Calculated properties

Within r2SCAN meta-GGA, CuFeTeS in #156 is found to have a magnetic moment of 0.00 μB per atom. MgTi3O4 in R-3 was studied in r2SCAN+U, where its magnetic moment equals 0.00 μB per atom. Within r2SCAN meta-GGA, V2SiO4 in #227 is found to have a magnetic moment of 0.00 μB per atom. BaYAuSe3 in #63 was studied in r2SCAN+rVV10, where its magnetic moment equals 0.00 μB per atom. Within r2SCAN meta-GGA, PdGa2O3 in #160 (remark: the magnetic order is undecided) is found to have a magnetic moment of 0.00 μB per atom. Within r2SCAN meta-GGA, Al3C in #147 is found to have a magnetic moment of 0.00 μB per atom. Co2BPSe6 in #102 was studied in r2SCAN+rVV10, where its magnetic moment equals 0.00 μB per atom. Within r2SCAN+U, Cu3Os4O12 in Im-3 is found to have a magnetic moment of 0.00 μB per atom. Within r2SCAN+rVV10, Ag7BiGe3O12 in #149 is found to have a magnetic moment of 0.00 μB per atom. Within r2SCAN meta-GGA, Cs9(CN)2Cl7 in #157 is found to have a magnetic moment of 0.00 μB per atom. Within HSE06 hybrid DFT, Al6WO12 in #2 is found to have a magnetic moment of 0.00 μB per atom. Within r2SCAN+rVV10, Cs8AuTl3In8 in #167 is found to have a magnetic moment of 0.00 μB per atom. Within r2SCAN meta-GGA, In3WO6 in #2 is found to have a magnetic moment of 0.00 μB per atom. Within r2SCAN+rVV10, YRuO6Cl in Pc is found to have a magnetic moment of 0.00 μB per atom. RhPd2 in #129 was studied in r2SCAN meta-GGA, where its magnetic moment equals 0.00 μB per atom. Fe3Si4O12 in #1 was studied in r2SCAN+U+rVV10 (remark: the magnetic order is undecided), where its magnetic moment equals 0.21 μB per atom. Within r2SCAN meta-GGA, MnRhZnSn in #119 is found to have a magnetic moment of 1.03 μB per atom. Within r2SCAN meta-GGA, Ag3Ge2 in #12 is found to have a magnetic moment of 0.00 μB per atom. Within r2SCAN meta-GGA, La3Ni in #63 (remark: the magnetic order is undecided) is found to have a magnetic moment of 0.10 μB per atom. Mg2CrBi in #129 was studied in r2SCAN+rVV10, where its magnetic moment equals 0.00 μB per atom. MnAuSn in #216 was studied in r2SCAN meta-GGA, where its magnetic moment equals 1.40 μB per atom. Experimentally, it has a saturation moment per atom of 1.267 μB (saturation magnetisation). Within r2SCAN meta-GGA, BiVO4 in #215 is found to have a magnetic moment of 0.00 μB per atom. Within r2SCAN meta-GGA, La3OsO7 in Cmcm is found to have a magnetic moment of 0.00 μB per atom. Within r2SCAN meta-GGA, Th2TiWN6 in #225 is found to have a magnetic moment of 0.00 μB per atom.